PBE run on orthorhombic Ti4Hf4Si5 in Cmmm, Si-site Ga (site 2 of 4), sublattice concentration 1/10 finished: electronic density of states near the Fermi level (within about 0.4 eV) = 0.889 states/eV per atom
PBE+D3 run on orthorhombic SnSiGe2 in I2_12_12_1 (remark: doubtful: it includes the strain energy of another functional's geometry) finished: ΔE_mix vs. P-4m2 SiGe3 and P-4m2 Sn3Si = 27.68 meV atom⁻¹
LDA run on ScGe2SbTe5 in P3m1, neutral Sb-on-Ge antisite (site 1 of 2), 36-atom cell, from the pure elements finished: E_form = 0.73 eV
PBEsol run on monoclinic PdSeS in P2_1/c finished: mean nearest-neighbour (NN) distance of palladium for a coordination number of 4 = 2.379 Å
PBE+rVV10L run on HfZrS4 in C2/m, sheet, 1 layer finished: IP = 6.37 eV
PBEsol run on monoclinic Sc2GeSiO7 in Cm finished: static ε_r = 11.7
HSE06 run on CsRbPdBrCl5 in Imm2 (remark: doubtful: it includes the strain energy of another functional's geometry) finished: ΔE_mix vs. F-43m CsRbPdCl6 and F-43m CsRbPdBr6 = 1.791 meV atom⁻¹
WC run on rhombohedral lanthanum oxide fluoride in R-3m, neutral La vacancy defect, 24-site supercell, all Δμ = 0 relative to the elemental phases (remark: doubtful: it includes the strain energy of another functional's geometry) finished: E_form = 14.49 eV
PBEsol run on SnAuCu, (001)-oriented film, around 13 Å in thickness finished: lattice constant a = 4.083 Å, ⟨d_NN⟩ = 2.714 Å, out-of-plane distance between the outermost atoms = 10.46 Å
HSE06 run on (11-20) trigonal Cd3S2Se surface in P3m1, 4.3 Å thick finished: IP = 6.51 eV
PBE run on orthorhombic Zr3ScSi4 in Imm2 finished: electronic density of states near the Fermi level (within about 0.4 eV) = 0.398 states/eV per atom
PBEsol run on cobalt disilicide, (110)-oriented film, thickness of about 9 Å, with substitution of the outermost Si by Ti finished: ⟨d_NN⟩ = 2.288 Å, out-of-plane distance between the outermost atoms = 7.879 Å, separation between a replacement atom and the closest atom in the rest of the thin film = 2.300 Å
PBE run on (100) tetragonal MoWTa surface in I4mm, 7.9 Å thick (remark: doubtful: it includes the strain energy of another functional's geometry) finished: surface energy σ = 3.82 J/m2
optB88-vdW run on (010) monoclinic Pt2GeSi surface in P2_1/m, 7.3 Å thick finished: vacuum work function = 4.94 eV
PBEsol run on monoclinic AgKO2 in P2_1/c finished: calculated lowest direct bandgap = 0.844 eV
PBE run on rhombohedral Al4AgCo in R-3m finished: lattice constant a = 4.141 Å, unit cell dimension c = 20.67 Å, ρ_calc = 4.458 g cm⁻³, ⟨d_NN⟩ = 2.438 Å, shortest interatomic distance = 2.347 Å
LDA run on orthorhombic SnSi4Ge5 in Imm2, neutral Sn antisite on the Si site (site 1 of 4), 30-site supercell, all Δμ = 0 relative to the elemental phases (remark: doubtful: it includes the strain energy of another functional's geometry) finished: E_form = 0.07 eV
r2SCAN run on CrB-type NbB in Cmcm, (001) surface, 6.3 Å film finished: vacuum work function = 3.52 eV [observed: NbB (Cmcm): work function 3.58 eV (extrapolated to 0 K from linear high-temperature dependence)]
PBE0 run on triclinic SiGe in P1, neutral Si vacancy defect (site 3 of 6), 24-atom host supercell (remark: doubtful: the cell, or its vacuum, may be too small for this result) finished: calculated largest energy gap near the Fermi level = 1.301 eV, calculated E_LUMO − E_HOMO = 1.301 eV [observed: Si0.5Ge0.5 (alloy, amorphous): optical gap 1.43 eV (film, hydrogenated a-Si,Ge:H, about 50 at.% Ge, magnetron sputtered, Tauc plot)]
PBEsol+D3(BJ) run on monoclinic SnGeSe4 in C2/m, free-standing 2D crystal, 2L finished: IP = 5.55 eV
WC run on (100) tetragonal sodium zinc antimonide surface in P4/nmm, 4.4 Å thick finished: calculated lowest direct bandgap = 0.631 eV
PET-OMat-S (machine-learned potential) run on (010) orthorhombic Ta3CN2 surface in Ama2, 13.5 Å thick finished: surface energy σ = 3.01 J/m2
r2SCAN run on (001) orthorhombic Fe2MoB4 surface in Immm, 18.8 Å thick finished: electronic density of states near the Fermi level (within about 0.2 eV) = 0.376 states/eV per atom, spin polarization around the Fermi energy = -42.24 %, largest atomic spin magnetic moment = 2.110 Bohr magnetons
PBEsol0 run on InGa3N4 in P3m1 finished: calculated largest energy gap near the Fermi level = 2.611 eV, calculated E_LUMO − E_HOMO = 2.611 eV [observed: InGa3N4 (alloy, P63mc): band gap 2.55 eV (film, 105 nm, 295 K, optical transmission)]
MACE-MPA-0 (machine-learned potential) run on orthorhombic Cu2CoTi in Pmmm finished: shear modulus (VRH average) = 35.30 GPa, Young's modulus (Voigt–Reuss–Hill average) = 97.28 GPa, Poisson's ratio ν_H in the Hill approximation = 0.378, longitudinal sound velocity v_l (polycrystalline) = 4.862 km/s, polycrystalline transverse sound velocity = 2.153 km/s, Debye temperature (elastic) = 309.7 K
PBE run on (11-20) rhombohedral CuCo surface in R-3m, 5.0 Å thick finished: total magnetic moment per atom = 0.89 μB per atom
PET-OMAD-S (machine-learned potential) run on orthorhombic V2NbAs in Ama2 finished: ΔH_f = -0.40 eV per atom
PBE run on (110) tetragonal AlV surface in P4/mmm, 3.8 Å thick finished: electronic density of states near the Fermi level (within about 0.2 eV) = 0.773 states/eV per atom
PET-OMAD-S (machine-learned potential) run on monoclinic SnGe5C6 in Cm finished: ΔH_f = 0.47 eV per atom
r2SCAN run on trigonal Al3RhCo2 in P-3m1 finished: atomic volume = 12.0 Å3/atom
revPBE+D3(BJ) run on orthorhombic BiNa2SbSe4 in Imma (remark: doubtful: it includes the strain energy of another functional's geometry) finished: ΔH_f = -0.71 eV per atom
r2SCAN run on (11-20) trigonal AlGa2P2As surface in P3m1, 7.8 Å thick finished: CBM depth below vacuum = 4.17 eV